Simulation summary

| Crystal | Symmetry | Case | Method | Remark | Result | measured |
|---|---|---|---|---|---|---|
| B1 S1 | Fmm2 | at the lattice parameters of BSe | HSEsol | - | onset of strong absorption (10 per μm) 3.900 eV; reflectance at 589 nm 17.25 %; refractive index at 589 nm 2.421; extinction coefficient at 589 nm 0.000; refractive index at 193 nm 3.789; extinction coefficient at 193 nm 1.180 | - |
| C₁₈H₁₂F₄ | P1̄ | -1% uniaxial strain parallel to [010] | r2SCAN+D3(BJ) | doubtful | mean electron effective mass 2.03 electron masses | - |
| Eu3 Se1 Sn1 Te3 | R3m | - | PBEsol | - | theoretical band gap 0.0 eV | - |
| NiHf | Pm-3m | on the lattice of NiTi | PBEsol | - | mean distance to the nearest neighbour 2.572 Å; mean distance from the Hf site to its 8 nearest neighbours 2.572 Å | - |
| MgZn3Hg2S6 | P1 | - | MACE-MPA-0 (machine-learned potential) | - | lowest optical phonon at the zone centre (negative if imaginary) 37.30 cm⁻¹ | - |
| Cd1 Se1 Te1 Zn1 | Pmm2 | - | PBEsol | - | lattice constant a 4.250 Å; lattice constant b 4.300 Å; lattice constant c 6.087 Å; density 5.738 g/cm³; mean distance to the nearest neighbour 2.559 Å | - |
| Bi2WO6 | C2/m | -1% biaxial strain in the (100) plane | r2SCAN | - | volume 14 Å³ per atom | unstrained Bi2WO6 (C2/m): volume = 14.40 Å³/atom (diffraction) |
| C₅H₁₃Cl₃N₂Mg | P2₁ | - | HSE06+D3 | - | mean distance from the Mg site to its 5 nearest neighbours 2.322 Å | - |
| Ba1 O1 Se2 | P4̄2₁m | - | PBEsol | - | volume 25 Å³ per atom | - |
| Al3 Hf2 Zr2 | P6/mmm | +1% equibiaxial strain in (0001) | r2SCAN | - | strain normal to the (0001) plane -0.555 % | - |
| TaNb3AsP3 | Cm | -4.5% biaxial strain in the (001) plane | r2SCAN | - | volume 15 Å³ per atom | - |
| Au1 Cd2 In1 Se4 | Cm | - | vdW-DF-C09 | - | theoretical band gap 0.0 eV | - |